Calculated properties

NaV2Cl8 (space group C2/m) by HSE06 => calculated band gap Eg 0.23 eV
Rb3Ba2CeO6 (space group C2/m) by HSE06 => calculated band gap Eg 0.56 eV
Ba3Sr2Ti5O15 (space group C2/m), single point on the r2SCAN geometry by evGW0 => calculated band gap Eg 3.61 eV [expt.: Ba0.6Sr0.4TiO3 (alloy, Pm-3m): optical gap 3.1 eV (ceramic, UV-vis absorption)]
Ba4AgSbI2 (space group P2/m) by r2SCAN+rVV10 => calculated band gap Eg 0.00 eV
Rb3Ce3GeS8 (space group R-3m) by HSE06 => calculated band gap Eg 1.12 eV
ferrous iodide (FeI2) (space group C2/m) by HSE06 => calculated band gap Eg 2.93 eV
Cs3K2ScF9 (space group P-3m1) by HSE06 => calculated band gap Eg 0.24 eV
K3Cu2CrCl9 (space group P-3m1) by HSE06 => calculated band gap Eg 0.40 eV
chalcopyrite copper aluminium diselenide (space group I-42d), single point on the r2SCAN geometry by G₀W₀@r2SCAN => calculated band gap Eg 2.44 eV [expt.: band gap 2.65 eV (chalcopyrite, 110 K)]
Rb2CaNpO6 (space group Fm-3m) by HSE06 => calculated band gap Eg 0.43 eV
zircon dysprosium orthovanadate, single point on the r2SCAN geometry by G₀W₀@HSE06 (remark: 4f levels left out) => calculated band gap Eg 5.25 eV [expt.: band gap 3.65 eV (powder, diffuse reflectance)]
CuAlSeS (space group Cc) by GW (G₀W₀@r2SCAN) => calculated band gap Eg 2.87 eV
CsMnN2 (space group Cmce) by HSE06 => calculated band gap Eg 0.17 eV
double perovskite LiSr2ReO6 (space group I4/m) by GW (G₀W₀@r2SCAN) => calculated band gap Eg 3.66 eV
CsCeSeF2 (space group Cmcm) by HSE06 => calculated band gap Eg 1.99 eV
mixed-valence perovskite CsAuCl3, structure from r2SCAN with the rVV10 vdW correction by r2SCAN+DMFT at 600 K, paramagnetic => calculated band gap Eg 0.70 eV